(110)-oriented CaMgLaAg surface in P4mm, 5.3-Å-thick slab | HSE | theoretical E_gap: 0.00 eV
Sc2ZnGa in Fm-3m, (110) surface, 4.7 Å film | WC | theoretical E_gap: 0.00 eV
Li2AgAsS4 in I-42m | HSE | theoretical E_gap: 2.63 eV
Hf2Ni2Ga, (101) slab, thickness: approx. 12 Å, indexing: ordered cell | HSEsol | theoretical E_gap: 0.00 eV
Ag3Zn6Ga2BO12 in I222 | HSE | theoretical E_gap: 1.68 eV
Au6Cu5 in Immm | HSE | theoretical E_gap: 0.00 eV
(110)-oriented ScIrCoSn surface in F-43m, 4.4-Å-thick slab | GGA-PBEsol | theoretical E_gap: 0.00 eV
ordered In0.5Al0.25Ga0.25S0.75Se0.25, atomically thin sheet | GGA-PBEsol | theoretical E_gap: 2.11 eV
Mo2Sn3Te10 in C2/m | r²SCAN | theoretical E_gap: 0.00 eV
(10-10)-oriented Hf3Zr3AuSb2 surface in P-62m, 20.0-Å-thick slab | HSE | theoretical E_gap: 0.00 eV
AgHS in Aem2, atomically thin sheet, 1L nanosheet | HSE06+D3 | theoretical E_gap: 3.28 eV
(001)-oriented NbPtGe surface in Pnma, 7.5-Å-thick slab | r²SCAN | theoretical E_gap: 0.00 eV [measured: bulk NbPtGe (Pnma): band gap 0 eV (metallic, no gap)]